- GeBi3SbTe7 in P3m1, +3% biaxial strain in the (0001) plane, other dimensions held: rev-vdW-DF2 mean nearest-neighbour (NN) spacing 3.111 angstrom, shortest Ge nearest-neighbour distance 3.068 angstrom, distance from Ge to its farthest first-shell neighbor 3.079 angstrom
- WSnS4 (tungsten tin sulfide) in P3m1, trigonal: r²SCAN+rVV10 unit cell dimension a 3.465 angstrom, unit-cell parameter c 11.91 angstrom, density ρ 5.773 g/cm3, mean nearest-neighbour (NN) spacing 2.487 angstrom
- Li3PS2Se2 in Fmm2, orthorhombic, -4.5% [001] uniaxial strain: HSE06@PBE calculated band gap 2.56 eV
- intermetallic PdFeZn2 in P4/mmm, tetragonal: rVV10 calculated band gap 0.00 eV
- PtNi3Si4 (platinum nickel silicide) in Cmc2_1, orthorhombic, -1.6% [010] uniaxial strain: PBE D(E) averaged from about 0.4 eV below to about 0.4 eV above E_F 0.285 states/eV per atom, energy relative to the unstrained structure 1.889 meV atom⁻¹, uniaxial stress (+ tensile, − compressive) -2.643 GPa
- TiO2 (titanium oxide) in P3_221, trigonal, under biaxial strain of +1.6% in the (0001) plane: PET-OMAD-S (machine-learned potential) (remark: without LO-TO splitting) highest optical phonon frequency at Γ 956 cm-1 [experiment: unstrained TiO2 (rutile, P42/mnm): highest zone-centre phonon = 826 cm⁻¹ (Raman)]
- C16 Al2Cu: PBE ρλ along the c-axis 6.686 10⁻¹⁶ Ω m²
- HfSSe in P3m1, trigonal, under biaxial strain of -1% in the (0001) plane: MACE-MPA-0+D3(BJ) (machine-learned potential) volume 22.4 Å3/atom
- YScAlN3 (yttrium scandium aluminum nitride) in P3m1, trigonal: PET-OMat-S (machine-learned potential) formation enthalpy -1.52 eV/atom
- Pb2HfSnO6 (lead hafnium tin oxide) in Fm-3m, cubic, under 4.5 GPa: GLLB-SC hole effective mass m_h* harmonically averaged over directions 0.606 m_0
- LaSbN2I2 in Pmm2, at 4 GPa: vdW-DF (remark: doubtful) D(E) averaged from about 0.2 eV below to about 0.2 eV above E_F 0.378 states/eV per atom
- SrI2 (strontium iodide) in Fm-3m, cubic, under biaxial strain of +3% in the (001) plane: PBE hole effective mass m_h* harmonically averaged over directions 0.630 m_0, energy relative to the unstrained structure 10.40 meV atom⁻¹, average in-plane normal stress (+ tensile, − compressive) 1.437 GPa
- ZrRuN2 (zirconium ruthenium nitride) in R-3m, rhombohedral: PBEsol calculated band gap 0.35 eV
- antiperovskite Sr3SnO in Pm-3m, cubic, -2% [110] uniaxial strain: PBE lowest ω_opt(Γ) (< 0 if imaginary) 73.36 cm-1
- In2GaP2As in P3m1, trigonal: LDA calculated band gap 0.20 eV
- MnFeAs2O6 in Cm: PBE volume 13.4 Å3/atom
- SiGe in R3m, rhombohedral, under biaxial strain of +0.5% in the (0001) plane: PBEsol volume 21.4 Å3/atom
- KCu3O2 (potassium copper oxide) in R-3m, rhombohedral, under 2.5 GPa: HSE03 calculated band gap 2.80 eV
- MgZnO2 (magnesium zinc oxide) in R3m, rhombohedral, under 12 GPa: PBE static ε_r 6.8
- fluorite-type LuH2, (001) in-plane biaxial strain of -3%, no out-of-plane cell relaxation: PET-OMat-S (machine-learned potential) lowest ω_opt(Γ) (< 0 if imaginary) 1056 cm-1
- BaSrHf2O6 (barium strontium hafnium oxide) in P4/mmm, tetragonal, +2% [001] uniaxial strain: PBE calculated smallest direct gap 3.841 eV
- CdZn2O3 (cadmium zinc oxide) in P3m1, trigonal: PBE volume 13.7 Å3/atom
- HfNiSi in F-43m: MACE-MPA-0 (machine-learned potential) polycrystalline longitudinal elastic wave velocity v_l 5.364 km/s, speed of sound (shear waves, polycrystal) 2.883 km/s, θ_D from elastic constants 380.4 K
- ZrMoN2 (zirconium molybdenum nitride) in P-6m2, hexagonal, under biaxial strain of +1.5% in the (0001) plane: PBEsol unit cell dimension a 2.981 angstrom, unit-cell parameter c 5.763 angstrom, density ρ 8.060 g/cm3, mean nearest-neighbour (NN) spacing 2.204 angstrom, shortest Mo nearest-neighbour distance 2.162 angstrom, distance from Mo to its farthest first-shell neighbor 2.162 angstrom